DFT results

According to CHGNet 0.3.0 (machine-learned potential), PtHgIn (space group P3m1, trigonal) (biaxially strained by -2.4% in the (0001) plane) has an average volume per atom of 22.6 A^3/atom.
At the PBE level, Cr3Ge (space group Pm-3m, cubic) shows an average volume per atom of 12.3 A^3/atom.
Experiment gives LaPt2B (P6222) a volume of 17.38 Å³/atom (diffraction). At the PET-OMAD-S (machine-learned potential) level, LaPt2B (space group P6222) shows an average volume per atom of 17.3 A^3/atom.
In experiments on SnMnO3 (R-3), the volume is 12.02 Å³/atom (diffraction). At the revPBE level, ilmenite-type SnMnO3 shows an average volume per atom of 12.8 A^3/atom.